First-principles data

Measurements on HfSi (Pnma) find a formation enthalpy of -34 kcal/mol, or -0.737 eV/atom (298 K, listed as formation energy). With RPBE, we obtain for FeB-type HfSi an enthalpy of formation of -0.78 eV atom⁻¹. When MgCr2O4 (Cmcm) is measured, the bulk modulus is 185.4 GPa (with its pressure derivative fixed at 4, by x-ray diffraction under pressure). With PBE+D3, we obtain for MgCr2O4 (Cmcm) a bulk elastic modulus of 193 GPa.